compound & space group & system & functional & remark & result & measured \\
\hline
Co3Ge2S2 & R-3m, rhombohedral & +2.4% uniaxial strain along [0001], other dimensions held & PBEsol & - & density of states N(E) averaged over approximately EF ± 0.2 eV 0.689 states/eV per atom; elastic strain energy 5.794 meV per atom; σ (uniaxial, tension positive) 5.499 GPa & - \\
MoN (molybdenum mononitride) & P63/mmc, hexagonal & -0.8% biaxial strain in the (0001) plane & r2SCAN & - & density of states N(E) averaged over approximately EF ± 0.2 eV 0.359 states/eV per atom; elastic strain energy 3.031 meV per atom; ⟨σ∥⟩ (tension positive) -6.059 GPa & - \\
MnTe & P63/mmc & -1.5% biaxial strain in the (0001) plane & r2SCAN & doubtful: the result may owe much to the strain of another method's geometry & density of states N(E) averaged over approximately EF ± 0.2 eV 0.043 states/eV per atom; largest on-site spin moment 4.075 μB & MnTe (P63/mmc): ordered moment 4.62 μB (for Mn, at 2 K, by neutron diffraction, on a single crystal) \\
FeSe & P4/nmm & - & rev-vdW-DF2 & not the ground state; doubtful & density of states N(E) averaged over approximately EF ± 0.2 eV 0.765 states/eV per atom; average Fermi velocity 2.425 10⁵ m/s & - \\
Pt3NiGeSi3 & Pm, monoclinic & at 16 GPa & WC & - & density of states N(E) averaged over approximately EF ± 0.2 eV 0.243 states/eV per atom & - \\
Ba2Sn3 & Immm, orthorhombic & - & PBEsol & - & density of states N(E) averaged over approximately EF ± 0.2 eV 0.567 states/eV per atom & - \\
WTiSe2Te2 & P-6m2, hexagonal & - & LDA & - & density of states N(E) averaged over approximately EF ± 0.2 eV 0.453 states/eV per atom & - \\
LuNbSe4 & P-6m2, hexagonal & +1% biaxial strain in the (0001) plane & PBE+D3(BJ) & - & density of states N(E) averaged over approximately EF ± 0.2 eV 1.121 states/eV per atom; elastic strain energy 2.101 meV per atom; ⟨σ∥⟩ (tension positive) 1.173 GPa & - \\
CoNi3Si4 & R3, rhombohedral & - & r2SCAN & - & density of states N(E) averaged over approximately EF ± 0.2 eV 0.235 states/eV per atom & - \\
Ti4Si3Ge & P2/m, monoclinic & +1.5% uniaxial strain along [100] & LDA & - & density of states N(E) averaged over approximately EF ± 0.2 eV 0.550 states/eV per atom & - \\
MnPtNi6 & Fm-3m, cubic & - & PBEsol & - & density of states N(E) averaged over approximately EF ± 0.2 eV 1.228 states/eV per atom; largest on-site spin moment 3.426 μB & - \\
NaCl-type cadmium(II) telluride & - & - & PBE+D3(BJ) & - & density of states N(E) averaged over approximately EF ± 0.2 eV 0.448 states/eV per atom; average Fermi velocity 5.535 10⁵ m/s & - \\
Li4Na2HgPb & P4/mmm, tetragonal & +1.6% biaxial strain in the (001) plane & SCAN & - & density of states N(E) averaged over approximately EF ± 0.2 eV 0.434 states/eV per atom; elastic strain energy 0.778 meV per atom; ⟨σ∥⟩ (tension positive) 0.508 GPa & - \\
SnGe2 & C2/m, monoclinic & +3% biaxial strain in the (001) plane, other dimensions held & PBEsol & - & density of states N(E) averaged over approximately EF ± 0.2 eV 0.075 states/eV per atom; elastic strain energy 18.04 meV per atom; ⟨σ∥⟩ (tension positive) 3.485 GPa & - \\
WReSeTe3 & P3m1, trigonal & - & PBE & - & density of states N(E) averaged over approximately EF ± 0.2 eV 0.542 states/eV per atom & - \\
HfMoN2 & P-6m2, hexagonal & -3% uniaxial strain along [1-100] & PBE & - & density of states N(E) averaged over approximately EF ± 0.2 eV 0.250 states/eV per atom; average Fermi velocity 2.930 10⁵ m/s; elastic strain energy 13.99 meV per atom; σ (uniaxial, tension positive) -13.62 GPa & - \\
Ag2Ga & P-62m, hexagonal & +1% biaxial strain in the (0001) plane & PBE & doubtful & density of states N(E) averaged over approximately EF ± 0.2 eV 0.299 states/eV per atom & - \\
Sc2AlP3 & P-6m2 & - & PBE & - & density of states N(E) averaged over approximately EF ± 0.2 eV 0.181 states/eV per atom & - \\
AgCu4NiSn2 & Amm2, orthorhombic & +0.5% biaxial strain in the (100) plane & PBEsol & - & density of states N(E) averaged over approximately EF ± 0.2 eV 0.387 states/eV per atom; ⟨σ∥⟩ (tension positive) 0.763 GPa & - \\
TaNb2N3 & Cm, monoclinic & - & PBE & - & density of states N(E) averaged over approximately EF ± 0.2 eV 0.081 states/eV per atom & - \\
CoNiCu & P3m1, trigonal & -0.75% biaxial strain in the (10-10) plane & LDA & - & density of states N(E) averaged over approximately EF ± 0.2 eV 1.036 states/eV per atom; average Fermi velocity 2.991 10⁵ m/s; spin polarization P close to the Fermi level -62.73 %; largest on-site spin moment 1.420 μB; elastic strain energy 1.598 meV per atom; ⟨σ∥⟩ (tension positive) -3.167 GPa & - \\
SnGeC3 & R3m, rhombohedral & - & PBEsol & - & density of states N(E) averaged over approximately EF ± 0.2 eV 0.047 states/eV per atom & - \\
rock salt scandium monosulphide & - & +1.5% biaxial strain in the (110) plane & BLYP & - & density of states N(E) averaged over approximately EF ± 0.2 eV 0.620 states/eV per atom; average Fermi velocity 6.278 10⁵ m/s; elastic strain energy 4.231 meV per atom; ⟨σ∥⟩ (tension positive) 2.303 GPa & - \\
FeSb2 (iron diantimonide) & I4/mcm, tetragonal & - & PBE & - & density of states N(E) averaged over approximately EF ± 0.2 eV 0.814 states/eV per atom; largest on-site spin moment 1.732 μB & - \\